First-principles data

SrZnO2 in Pnma, #62 by hybrid DFT (HSE06) → computed bandgap 3.84 eV [lab value: SrZnO2 (Pnma): band gap 3.95 eV (nanostructure, optical absorption edge)]
SrPt4Si4 in I422, #97 by DFT (r2SCAN) → formation enthalpy -0.87 eV/atom
Ce2Co12P7 in P-6 by DFT (r2SCAN) → bulk elastic modulus 202 GPa
Cu3TaTe2S2 in Cmm2, #35 by HSE06+D3 → computed min. direct gap 2.35 eV, computed band gap in the presence of spin-orbit coupling 1.76 eV, ρ 6.45 g cm⁻³, decomposition energy (negative if stable) 100 meV atom⁻¹
TiMoGaC in P-3m1, #164 by DFT (r2SCAN) → volume 13.4 A^3/atom
Ba4Ga6O13 in Iba2, #45 by HSEsol → computed bandgap 4.49 eV
ThCr2Si2C in P4/mmm by r2SCAN+rVV10 → volume 14.4 A^3/atom
Cs24Cr7O25(SO3) in P1, #1 by hybrid DFT (HSE06) → formation enthalpy -1.68 eV/atom
BaAg2S2 in P-3m1, #164 by DFT (r2SCAN) → ε_elec from r2SCAN 6.42
MgAu2F8 in P21/c by DFT (r2SCAN) → volume 13.9 A^3/atom [lab value: volume 14.02 Å³/atom (diffraction)]
In3SbS6 in P21/m, #11 by hybrid DFT (HSE06) → computed min. direct gap 2.31 eV, computed band gap in the presence of spin-orbit coupling 2.23 eV
Ho2Ir2Si in C2/c, #15 by DFT (r2SCAN) → volume 19.4 A^3/atom